Calculations on the (10-10) surface of RuIr (P-3m1) (4.7 Å film) with PET-OMat-S (machine-learned potential) yield a surface energy per unit area of 2.64 J/m2.
Calculations on the (11-20) surface of Ga4BAs3Sb2 (R3m) (4.0 Å film) with vdW-DF3-opt2 yield an ionization potential of 5.29 eV.
Calculations on a (001)-oriented HfGe surface (Fm-3m) (21.5 Å film) with PET-MAD-S 1.6 (machine-learned potential) yield a surface energy per unit area of 0.99 J/m2.
Calculations on P substituting for Se (next to 3 Ca and 3 La) in Ca2LaSe3 (P-3m1) (1 in 12) with DFT-r2SCAN yield a substitution energy of 0.74 eV.
As measured, BiHg4S2Cl5 (P21) has a band gap of 2.52 eV (powder, diffuse reflectance). Calculations on BiHg4S2Cl5 (P21) with GW (G0W0@PBE) yield a calculated largest energy gap near the Fermi level of 3.570 eV and a calculated gap between the highest occupied and lowest unoccupied levels of 3.570 eV.
Calculations on La at the Ca position (LaCa) in infinite-layer CuCaO2 (1 in 8) with DFT-r2SCAN yield a length of lattice vector a of 3.874 Å, a c lattice constant of 3.192 Å, an average distance from the impurity site to the 8 nearest atoms of 2.520 Å and an atomic volume change ΔΩ/Ω0 of 2.274 %.
With HSE12s, we obtain for a (100)-oriented W5Ta surface (C2/m) (4.8 Å film) a vacuum work function of 3.98 eV.
Calculations on K2ICl (P4/mmm) with PET-OMAD-S (machine-learned potential) yield an average volume per atom of 37.4 Å³/atom.
Calculations on Cu3Sr (P63/mmc) with DFT-r2SCAN yield a length of lattice vector a of 4.173 Å, a c lattice constant of 10.47 Å, a volumetric mass density of 5.855 g cm⁻³, a mean nearest-neighbor separation of 2.572 Å and a minimum interatomic distance of 2.436 Å.
Calculations on a (001)-oriented Pd4Te surface (P-421c) (8.6 Å film) with PET-OMat-S (machine-learned potential) yield a surface energy per unit area of 0.92 J/m2.
Calculations on a neutral In-on-Cu antisite defect (InCu) in In2Cu (I41/acd) (24-atom cell, Cu-rich) with DFT-HSE06 (remark: doubtful: it includes the strain energy of another functional's geometry) yield an E_f of 1.16 eV.
Calculations on Ga substituting for Si (site 3 of 4) in SiO2 (P21/c) (1 in 16) with DFT-r2SCAN yield a length of lattice vector a of 8.843 Å, a b of 8.037 Å, a c lattice constant of 8.781 Å, an average distance from the impurity site to the 4 nearest atoms of 1.809 Å and an atomic volume change ΔΩ/Ω0 of 1.276 %.
With DFT-PBEsol, we obtain for a neutral C vacancy (VC) (site 3 of 3) in Sn3Si4C3 (P1) (30-atom cell) a N(E) within ~0.4 eV of EF of 0.200 states/eV per atom.
Calculations on MoZnF6 (C2/m) with HSE06+SOC yield a largest atomic spin magnetic moment of 1.738 μ_B and a maximum absolute local orbital moment of 0.191 μ_B.
Calculations on ZnCsI3 (C2/m) with TASK yield a calculated band gap of 4.82 eV.
Calculations on Lu at the Sn position (LuSn) in columbite-type tin dioxide (1 in 8) with DFT-HSE06 (remark: doubtful: it includes the strain energy of another functional's geometry) yield a substitution energy of -1.95 eV.
With DFT-r2SCAN, we obtain for a (010)-oriented La3NPBi surface (P21/m) (4.3 Å film) a calculated smallest direct gap of 0.626 eV.
With DFT-r2SCAN, we obtain for lead diselenide (I4/mcm) a calculated gap between the highest occupied and lowest unoccupied levels of 0.057 eV.
With AM05, we obtain for Te at the Al position (TeAl) in rhombohedral AlBiO3 (R3c) (1 in 8) a calculated gap between the highest occupied and lowest unoccupied levels of 0.122 eV.
Calculations on Na2CrF4 (P21/c) with DFT-HSE06 yield a magnetization M of 0.57 μ_B/atom.
Calculations on Ba2PN3 (Cmcm) with vdW-DF-cx (remark: doubtful: it includes the strain energy of another functional's geometry) yield a formation energy from the elements of -1.02 eV/atom.
With DFT-PBEsol, we obtain for Ga10PdLa2 (I4/mmm) (remark: without LO-TO splitting) an ω_max(Γ) of 253 cm^-1.
With DFT (LDA), we obtain for YClBr2 (C2/m) (remark: doubtful) a CBM effective mass of 1.50 m_e.
With rev-vdW-DF2, we obtain for a (110)-oriented CsCl-type CdLu surface (12.8 Å film) a calculated band gap of 0.00 eV.
With SevenNet-0 (machine-learned potential), we obtain for P at the N position (PN) in GaTi7N2 (Fm-3m) (1 in 8) a substitution energy of 3.49 eV.
With optB88-vdW, we obtain for a neutral S antisite on the Re site (next to 6 S) in monoclinic MoReS₃Se (Cm) (24-atom cell, chemical potentials of the pure elements) (remark: doubtful: it includes the strain energy of another functional's geometry) an E_f of 3.28 eV.
With DFT-r2SCAN, we obtain for Fe at the Co position (FeCo) (site 1 of 3) in NiPt3Co2 (P4/mmm) (12.5% Fe) a N(E) within ~0.4 eV of EF of 0.876 states/eV per atom, a spin polarization ratio near the Fermi energy of -61.03 %, a total spin magnetic moment of the cell of 25.7 μ_B and a largest atomic spin magnetic moment of 3.382 μ_B.
With DFT-r2SCAN, we obtain for a neutral Si vacancy (site 4 of 6) in CoNi5Si6 (Pmm2) (48-atom cell, from the pure elements) an E_f of 1.64 eV.
Calculations on a (001)-oriented In2AgAu8 surface (Immm) (17.7 Å film) with DFT-PBEsol yield a N(E) within ~0.2 eV of EF of 0.330 states/eV per atom.
With DFT-HSE06, we obtain for a neutral Hg self-interstitial (Hg_i) in ordered Mg0.4Hg0.2Zn0.4Te (Imm2) (30-atom cell) a maximum host-atom displacement of 0.138 Å.
Calculations on a (001)-oriented Zr5Se4 surface (I4/m) (5.4 Å film) with DFT-r2SCAN yield a N(E) within ~0.2 eV of EF of 0.649 states/eV per atom.
Calculations on a neutral Hf vacancy (5-fold site) in HfSnS3Te (Cm) (24-atom cell, from the pure elements) with r2SCAN+D3(BJ) yield an E_f of 6.67 eV.